Calculated properties

Crystal; Symmetry; System; Functional; Calculated lowest direct band-gap energy E_dir [eV]; expt.
antimony selenide; #62; -4.5% uniaxial strain along [001], other dimensions held; HSE06@PBE; 1.111; unstrained Sb2Se3 (orthorhombic, Pnma): smallest direct gap 1.17 eV (298 K)
defect chalcopyrite Al2HgSe4; #82; at 2 GPa; PBE0; 3.232; -
magnesium orthogermanate; #164; -; r²SCAN; 4.225; Mg2GeO4 (spinel, Fd-3m): optical gap 5.1 eV (film, spectroscopic ellipsometry)
β-silicon nitride; #176; started as P63; mBJ; 5.819; Si3N4 (cubic spinel, Fd-3m): band gap 4.8 eV (powder, soft X-ray absorption and emission spectroscopy)
lead metavanadate; #12; +1.5% biaxial strain in the (001) plane, other dimensions held; r2SCAN+rVV10; 2.333; unstrained PbV2O6 (Pnma): band gap 2.6 eV
Al3As3GaP; #8; +1.6% uniaxial strain along [010]; WC; 1.363; -
GeSi5N8; I-4; at 4 GPa; GFN1-xTB (tight binding); 4.171; -
HgPb6S8Zn; #10; on the lattice of Pb6HgZnSe8; HSE06@PBE; 1.568; -